Compound & Symmetry & Case & Theory & Remark & Result & observed \\
\hline
(001)-oriented NaMn$_2$N$_3$ surface & #36 & - & r2SCAN & on the N side of (001), O next to Na, H to N, at a higher saddle than the lowest, with the bond at 1.38 Å & H$_2$O dissociation TS energy (r2SCAN) 0.542 eV & - \\
ScPt$_2$Cu & #123 & neutral vacancy on the Sc sublattice ($\mathrm{V_{Sc}}$) & r2SCAN with the RPA's correction & - & Sc vacancy formation energy with RPA correction 3.75 eV & - \\
(111)-oriented TaNb$_6$Au surface & #200 & - & r2SCAN & - & work function φ 3.78 eV & - \\
(10$\bar{1}$3)-oriented Ti$_3$MoIr$_2$ surface & #164 & - & r2SCAN & - & work function φ 4.37 eV & - \\
Cu$_2$GeTeS$_2$ & #44 & substitutional Re on the Cu site ($\mathrm{Re_{Cu}}$) & the study of a defect (r2SCAN, against HSE06's band edges) & - & energy of formation of the defect with the Fermi energy at the gap centre, in the growth limit that favours it 2.85 eV & - \\
Sr4Cu2O7 & P21/c & - & r2SCAN & - & ΔE$_f$ -2.20 eV/atom & - \\
Y$_4$HfN$_5$ & #79 & - & r2SCAN & - & magnetic moment per atom 0.00 μB per atom & - \\
(110)-oriented Co$_2$FeSi surface & #225 & - & RPBE & on (110), next to Fe & transition-state energy E$_{TS}$ for dissociative adsorption of H$_2$ with the RPBE functional 0.05 eV & - \\
Ca$_8$ZnBeFe$_6$Si$_{16}$O$_{48}$ & #5 & - & r2SCAN+U & the magnetic order is undecided & magnetic moment per atom 0.10 μB per atom & - \\
Ba$_2$CdP$_2$ & #36 & - & HSE06 & - & calculated minimum direct energy gap 1.36 eV; calculated E$_g$ (with SOC) 1.35 eV & - \\
(0001)-oriented Zr$_2$B surface & #166 & - & the study of adsorption in HSE06+D4 (starting from r2SCAN's structures) & - & ΔE_O* (HSE06+D4) -3.58 eV & - \\
spinel ZnGa2O4 & Fd-3m & - & G0W0 from r2SCAN (with r2SCAN's spin-orbit coupling added) & - & calculated E$_g$^dir (G0W0+SOC) 5.32 eV; calculated offset of the smallest direct gap above the band gap in G0W0 with SOC 0.25 eV & - \\
(100)-oriented Cu$_2$HgSnTeSe$_3$ surface & #8 & - & r2SCAN & - & surface formation energy 0.34 J m⁻² & - \\
BaMnB2O5 & P21/c & - & r2SCAN & - & mean atomic volume 12.9 Å^3/atom & - \\
scheelite-type BaWO4 & I41/a & - & TASK & - & calculated E$_g$,dir^TASK − E$_g$,fund^TASK 0.02 eV & - \\
PbCu16Cd7Si8Se24S8 & Cm & - & r2SCANh & - & calculated band gap E$_g$ 1.68 eV & - \\
(111)-oriented Mg$_2$ZrSn surface & #123 & - & r2SCAN & on (111), next to Mg and Zr & E$_{ads}$(dissociated H$_2$, adjacent fragments, r2SCAN) -1.92 eV & - \\
LaCo$_2$B$_2$ & #139 & - & r2SCAN & - & ΔE$_f$ -0.44 eV/atom & - \\
Cs2Pd3Se4 & Fmmm & - & r2SCAN+rVV10 & - & D$_{calc}$ 5.89 g/cc; energy relative to competing phases -77 meV/atom; E$_{coh}$ per atom 3.71 eV/atom & - \\
Ba$_4$SnS$_5$ & #166 & - & DD-r2SCANH with spin-orbit coupling & - & calculated band gap E$_g$ 2.47 eV & - \\
Sc$_4$TaN$_5$ & #12 & - & r2SCAN+rVV10 & - & ΔE$_f$ -2.12 eV/atom & - \\
rock-salt LiCl & Fm-3m & - & r2SCAN & - & mean atomic volume 16.7 Å^3/atom & volume = 17.00 Å³/atom (diffraction) \\
(001)-oriented BaPbO$_2$ surface & #15 & atoms: as cut, against: Si & band alignment in G0W0 (on r2SCAN's bands) & - & G0W0 ionization potential 4.63 eV; electron affinity from one-shot GW 1.74 eV; E$_c$ − E$_c$(Si) at the G_0W_0 level 2.88 eV; E$_v$(Si) − E$_v$ at the G_0W_0 level -1.31 eV; minimum band offset relative to Si (G0W0) -1.31 eV & - \\
In$_2$AlN$_3$ & #36 & - & r2SCAN, without spin-orbit coupling, over all directions & - & CBM effective mass 0.16 m_e & - \\
Ba$_3$Si$_4$P$_6$ & #11 & - & r2SCAN & - & ΔE$_f$ -0.81 eV/atom & - \\
(010)-oriented TlBa$_7$(O$_2$)$_8$ surface & #42 & - & r2SCAN & - & surface formation energy 0.32 J m⁻² & - \\
Co5Pt2 & C2/m & - & r2SCAN & - & B$_0$ 218 GPa & - \\
Nb$_3$AlC & #63 & - & the RPA on formation and cohesion (on r2SCAN's orbitals) & - & energy of formation from the elements within the RPA -0.52 eV/atom; E$_{coh}$ (RPA) 6.76 eV/atom & - \\
Zr$_4$ZnGa$_3$ & #25 & - & r2SCAN & - & B$_0$ 120 GPa & - \\
(101)-oriented olivine-type LiScGeO$_4$ surface & - & - & r2SCAN & - & surface formation energy 1.09 J m⁻² & - \\
(0001)-oriented Zr$_8$C$_5$ surface & #166 & - & r2SCAN & - & surface formation energy 2.12 J m⁻² & - \\
Ba2Sr(PO4)2 & R-3m & (0001) surface & G0W0 from r2SCAN, with the vacuum from r2SCAN & - & depth of the G0W0 conduction band minimum below the vacuum level at the most stable surface -2.73 eV; G₀W₀ ionization energy (IE) of the lowest-energy facet 5.82 eV & - \\